Calculated properties

Crystal & Symmetry & Case & expt. & Method & Remark & Result \\
\hline
K$_2$NaRhH$_6$ & P-3m1, trigonal & - & - & MACE-MPA-0 (machine-learned potential) & - & formation energy -0.4 eV atom⁻¹ \\
InY$_2$AlN$_4$ & I-4, tetragonal & - & - & vdW-DF3-opt2 & - & volume 15 Å^3/atom \\
cubic perovskite BaMoO$_3$ & - & +1.2% biaxial strain in the (001) plane & - & PBEsol & - & density of states within about 0.2 eV of the Fermi energy 0.376 states/eV per atom; strain energy 3.356 meV per atom; mean biaxial stress (tension positive) 4.017 GPa \\
BaMg$_2$As$_2$O$_8$ & R-3, rhombohedral & at 3 GPa & - & PBEsol & - & lowest optical phonon frequency at Γ (imaginary shown as negative) 92.70 cm^-1; average high-frequency dielectric constant 3.332; static refractive index n(0) averaged over directions 1.825; birefringence n$_∥$ − n$_⊥$ relative to the optic axis -0.024 \\
ordered ZrSe$_{0.75}$S$_{1.25}$ & Cm, monoclinic & - & - & rVV10 & - & harmonic average of the effective mass of holes over crystal directions 0.296 m_e; arithmetic mean of the Voigt and Reuss shear moduli 19.29 GPa; modulus of elasticity (Hill average) 49.15 GPa; maximum zone-centre vibrational frequency of the computational cell 312.7 cm^-1; ΔH$_{mix}$ relative to ZrS$_2$ (P63mc) and ZrSe$_2$ (P63mc) 2.553 meV per atom; Hill-averaged Poisson ratio 0.274 \\
UNI & P4/nmm & - & - & rVV10+SOC & - & maximum local spin moment 1.686 μB; largest single-atom μ$_{orb}$ (magnitude) 1.797 μB \\
AgHgAsO4 & I-4 & - & - & PBEsol & - & volume 17 Å^3/atom \\
3R-MoSe$_2$ & - & -0.8% uniaxial strain along [0001] & MoSe2 (R3m): optical gap 1.54 eV (nanostructure, 1 layer, photoluminescence) & AK13 & - & computed E$_g$ 1.1 eV \\
IrRhPt$_{10}$ & I4/mmm, tetragonal & - & - & MACE-MPA-0 (machine-learned potential) & - & isotropic aggregate V$_S$ 1.813 km s⁻¹; Debye temperature from elastic constants 244.8 K \\
GaBAsSb & I2$_1$2$_1$2$_1$, orthorhombic & - & - & HSE06 & - & density ρ 5.710 g/cm^3; mean NN distance 2.258 Å; length of lattice vector a 5.470 Å; cell length b 5.520 Å; c lattice constant 10.68 Å; average nearest-neighbor distance around As (CN = 2) 2.131 Å \\
ordered Ta$_3$Se$_{0.5}$S$_{0.5}$ & Pm-3, cubic & - & - & PBEsol & doubtful: the cell and its end members may not have kept one structure & ΔH$_{mix}$ relative to Ta$_3$Se (Pm-3n) and Ta$_3$S (Pm-3n) 6.523 meV per atom \\
Mn$_2$CdHgS$_3$Se & Pm, monoclinic & - & - & PBEsol & not the ground state & net magnetic moment μ 1.2 μB per atom \\
SrGaB2O6 & R-3 & +1% biaxial strain in the (0001) plane, other dimensions held & - & PET-OMat-S (machine-learned potential) & - & lowest optical phonon frequency at Γ (imaginary shown as negative) 105.2 cm^-1 \\
Mg$_2$LaSi$_2$ & P4/mmm, tetragonal & - & - & r²SCAN & - & intrinsic resistivity at 300 K 21 μΩ-cm \\
Ni$_4$Au & R-3m, rhombohedral & at 2 GPa & - & PBEsol & - & volume 12 Å^3/atom \\
Zn$_2$GeO$_4$ & Cmmm, orthorhombic & on the lattice of Zn2SnO4 & - & HSE06 & - & mean NN distance 1.949 Å; average Ge-site bond length (6 nearest neighbors) 2.011 Å \\
Pd$_2$Tl$_3$ & P-3m1, trigonal & -2.4% biaxial strain in the (10-10) plane & - & PBEsol & - & density of states within about 0.2 eV of the Fermi energy 0.278 states/eV per atom; strain energy 9.921 meV per atom; mean biaxial stress (tension positive) -2.966 GPa \\
Nb6PtAg & Pm-3 & - & - & PBEsol+DMFT & - & largest screened d-shell local moment in the paramagnetic phase 0.163 μB; max. d-shell μ$_{inst}$ 1.750 μB; effective mass enhancement 1.131 \\
wurtzite CdS & P6$_3$mc, hexagonal & - & thermal conductivity 20 W/(m K) (283 K, handbook value), thermal conductivity 14 W/(m K) (greenockite, in the basal plane), thermal conductivity 16 W/(m K) (greenockite, along c) & PET-MAD-S 1.6 (machine-learned potential) & - & orientation-averaged phonon thermal conductivity at room temperature 12.54 W m⁻¹ K⁻¹; lattice thermal conductivity perpendicular to the c axis at room temperature 12.42 W m⁻¹ K⁻¹; lattice thermal conductivity κ$_L$ along c at room temperature 12.77 W m⁻¹ K⁻¹; average lattice thermal conductivity of the isotopically pure crystal at room temperature 13.13 W m⁻¹ K⁻¹ \\
CrFe$_2$Ir$_9$ & P-3m1, trigonal & - & - & PBEsol & - & bulk modulus B 258 GPa \\
Fr2NaH3 & I4/mmm & - & - & TASK & - & electron effective mass 0.94 m_e \\
Ba$_3$Hf$_2$O$_7$ & I4/mmm, tetragonal & - & - & r2SCAN+D3(BJ)-ATM & - & lowest optical phonon frequency at Γ (imaginary shown as negative) 64.88 cm^-1; average high-frequency dielectric constant 4.169; static refractive index n(0) averaged over directions 2.042; birefringence n$_∥$ − n$_⊥$ relative to the optic axis 0.012 \\
Al$_3$PAsSb & P3m1, trigonal & +1.6% biaxial strain in the (11-20) plane & - & WC & - & computed E$_g$ 0.4 eV \\
Ca$_2$SnTe$_3$ & Immm, orthorhombic & - & - & TASK & - & harmonic average of the effective mass of holes over crystal directions 0.290 m_e \\
Ti$_3$C$_2$ & R-3c, rhombohedral & on the lattice of Mo3C2 & - & r²SCAN & - & density of states within about 0.2 eV of the Fermi energy 0.573 states/eV per atom \\
Mg2NCl & R-3m & - & - & PBEsol & - & formation energy -1.2 eV atom⁻¹ \\
ordered Sn$_{0.25}$Si$_{0.25}$Ge$_{0.5}$ & Pmn2$_1$, orthorhombic & - & - & HSE06 & - & volume 25 Å^3/atom \\
CsKZrF$_6$ & P312, trigonal & - & - & PET-MAD-S 1.6 (machine-learned potential) & without LO-TO splitting & highest-frequency Γ mode without LO–TO splitting 564 cm^-1 \\
InAlGaP$_2$Sb & Cm, monoclinic & - & - & HSE06 & - & ΔH$_{mix}$ relative to InGa$_2$P$_2$Sb (Cm) and InAl$_2$P$_2$Sb (Cm) 9.322 meV per atom \\
KCuS & Pnma, orthorhombic & - & - & rev-vdW-DF2 & - & electron effective mass 0.55 m_e \\
BaScSn & P4/nmm, tetragonal & - & - & LDA & - & formation energy -0.6 eV atom⁻¹ \\
In$_2$GaAlP$_4$ & I-4, tetragonal & - & Al0.25Ga0.25In0.5P (alloy, F-43m): band gap 2.25 eV (disordered alloy, at direct-indirect crossover composition) & TASK & - & computed E$_g$ 2.5 eV \\